Computed values

- PoSbBr (P3m1): vdW-DF-cx ΔHf -0.55 eV/atom
- Fe6GaGe (P-6m2), (0001) plane strained biaxially by -2%: r2SCAN strain perpendicular to the (0001) plane 1.035 %
- NaLi2LaBi2 (P-3m1): optB88-vdW V/N 26.1 Å³ per atom
- SrAu2Sn2 (P4/nmm): N12 V/N 24.8 Å³ per atom
- Ti4CoCu3 (I4mm), (001) plane strained biaxially by -0.8%: HSE06 density of states within about 0.2 eV of the Fermi energy 0.510 states/eV per atom, strain energy 0.659 meV/atom, direction-averaged in-plane stress σip (positive for tension) -1.097 GPa
- HfZrSn2As2 (Ima2): SevenNet-l3i5 (machine-learned potential) bulk modulus 111 GPa
- KHgN3O6 (R3): vdW-DF-cx (remark: without LO-TO splitting) highest-frequency Γ mode without LO–TO splitting 1297 cm^-1
- Sn2Ge3S2Se3 (R3m): PET-OMat-S (machine-learned potential) G_Hill 19.72 GPa, Hill Young's modulus EH 49.40 GPa, second-order elastic constant C11 74.81 GPa, second-order elastic constant C12 21.28 GPa, second-order elastic constant C13 23.57 GPa, second-order elastic constant C33 34.18 GPa
- stannite Cu2ZnGeSe4 (I-42m), -1% biaxial strain in the (100) plane: r2SCAN c-axis lattice parameter 11.08 Å, ρ 5.587 g cm⁻³, average nearest-neighbor distance 2.398 Å, smallest first-neighbour distance of zinc 2.472 Å, first-shell Zn bond distance (max.) 2.472 Å, strain perpendicular to the (100) plane 1.195 % [experiment: unstrained Cu2ZnGeSe4 (stannite, I-42m): density = 5.52 g/cm³ (X-ray); unstrained Cu2ZnGeSe4 (I-42m): a = 5.61, c = 11.046 Å (diffraction)]
- Ru5Mn3 (I4/mmm): MACE-MPA-0 (machine-learned potential) (remark: not the ground state) bulk modulus 207 GPa
- BaIrGe (P4/nmm): AM05 (remark: doubtful: it includes the strain energy of another functional's geometry) ΔHf -0.58 eV/atom
- AgPtAu6 (I4/mmm), (110) plane strained biaxially by +2.25%, remaining dimensions unchanged: EAM (force field) strain energy 17.16 meV/atom, direction-averaged in-plane stress σip (positive for tension) 6.838 GPa
- Mg2LaSi2 (P4/mmm): TASK density of states within about 0.2 eV of the Fermi energy 0.293 states/eV per atom
- Ti2Ru4Ni2B (I4/mmm): r2SCAN (remark: without LO-TO splitting) highest-frequency Γ mode without LO–TO splitting 693 cm^-1
- Ga2B2As3Sb (P3m1): LDA density of states within about 0.2 eV of the Fermi energy 0.177 states/eV per atom
- Pd4Cu3Sn2 (C2/m): PBEsol+SOC density of states within about 0.2 eV of the Fermi energy 0.281 states/eV per atom
- BaNbO3 (P6_3/mmc): SevenNet-l3i5 (machine-learned potential) bulk modulus 137 GPa
- SrV10O15 (Cmce), +3% strain applied along the [010] axis: r2SCAN (remark: doubtful) net magnetization 0.20 Bohr magnetons per atom
- C2CdN2Se2 (P21/c): rVV10 ΔHf 0.21 eV/atom
- RePd5Ge (P4/mmm), lattice fixed to that of RePd5Si: PBEsol theoretical band-gap energy 0.00 eV
- YAlO3 (Pnma): LMBJ (remark: doubtful) reciprocal of the direction-averaged inverse hole effective mass 1.287 m₀
- LaAg5 (F-43m): AM05 density of states within about 0.2 eV of the Fermi energy 0.544 states/eV per atom
- C18H14O2S2 (P-1), at 2 GPa: rVV10 reciprocal of the direction-averaged inverse hole effective mass 1.323 m₀
- Ag3AsS4 (silver tetrathioarsenate) (Pmn2_1), +4.5% [100]/[010] shear strain: HSE06 CBM effective mass 0.21 m₀